Computed values

GaNi$_2$As (Pmn2$_1$), (100)-oriented surface, thickness t = 5.1 Å by DFT (PBE) -> vacuum work function 4.67 eV
PtPdSi2 (Pmc21), (010) surface, 12.2 Å film by DFT (PBEsol) -> vacuum work function 4.85 eV
B27-TiB, (001)-oriented surface, thickness t = 6.8 Å by r2SCAN meta-GGA -> vacuum work function 3.68 eV
WTa$_2$ (Fmmm), (100)-oriented surface, thickness t = 9.7 Å by DFT-LDA -> vacuum work function 3.61 eV
1T-TiSe$_2$, nanosheet, 2L by r²SCAN+D3(BJ) -> vacuum work function 5.44 eV
ZrNbN2 (P-6m2), (11-20) surface, 6.1 Å film by DFT (PBEsol) -> vacuum work function 3.82 eV
Ga2AlP3, (010) film, about 12 Å thick ({110} on the underlying cubic axes), with N for the outermost P by DFT (PBE) -> vacuum work function 4.93 eV
CoIrSi$_2$, (001)-oriented slab, t ≈ 9 Å, outermost Ir atoms replaced with Pd by WC -> vacuum work function 4.73 eV
Ni$_2$AsBi (P-6m2), (11-20)-oriented surface, thickness t = 5.7 Å by DFT (PBEsol) -> vacuum work function 4.55 eV
PbSi$_2$Ge$_3$ (Imm2), (010)-oriented surface, thickness t = 18.3 Å by r2SCAN meta-GGA -> vacuum work function 4.81 eV
hcp Sc (P6$_3$/mmc), (10-11)-oriented surface, thickness t = 5.0 Å by DFT (PBEsol) -> vacuum work function 3.37 eV; vs lab value: Sc (hcp, P63/mmc): work function = 3.5 eV
NbWSi4 (C2/m), (100) surface, 4.0 Å film by r2SCAN meta-GGA -> vacuum work function 4.43 eV
HgAg$_2$Sr (Cmcm), (001)-oriented surface, thickness t = 11.3 Å by r2SCAN meta-GGA -> vacuum work function 3.60 eV
3R-TaS$_2$ (R3m), nanosheet, 2L by DFT-LDA -> vacuum work function 6.21 eV; vs lab value: TaS2 (P63/mmc): work function = 5.6 eV
FeB (Pnma), (001)-oriented surface, thickness t = 9.9 Å by r2SCAN meta-GGA (remark: doubtful) -> vacuum work function 4.58 eV; vs lab value: FeB (Pnma): work function = 3.6 eV
NbHf$_5$N$_6$ (C2/m), (100)-oriented surface, thickness t = 14.2 Å by DFT-LDA -> vacuum work function 3.89 eV
LiMgPtSn (F-43m), (110) surface, 4.5 Å film by DFT (PBEsol) -> vacuum work function 3.96 eV
In2SbBi (P21/m), (010) surface, 7.2 Å film by DFT-LDA -> vacuum work function 4.29 eV
CoB (Pnma), (001)-oriented surface, thickness t = 5.8 Å by DFT-LDA -> vacuum work function 5.40 eV
PdTe$_2$, (10-10)-oriented slab, t ≈ 11 Å, outermost Te atoms replaced with I by DFT (PBEsol) -> vacuum work function 5.20 eV
Na3Bi (Fm-3m), (110) surface, 8.1 Å film by DFT (PBEsol) -> vacuum work function 3.60 eV
PbGeSi6C6Sn2 (Pm), sheet, 2 layers by rVV10 (remark: doubtful) -> vacuum work function 3.91 eV
NiAs-type SnPt (P6$_3$/mmc), (10-10)-oriented surface, thickness t = 14.3 Å by WC -> vacuum work function 4.36 eV
Mo$_2$N (R-3m), (11-20)-oriented surface, thickness t = 4.4 Å by DFT (PBE) -> vacuum work function 3.96 eV; vs lab value: Mo2N (phase not stated): work function = 5.33 eV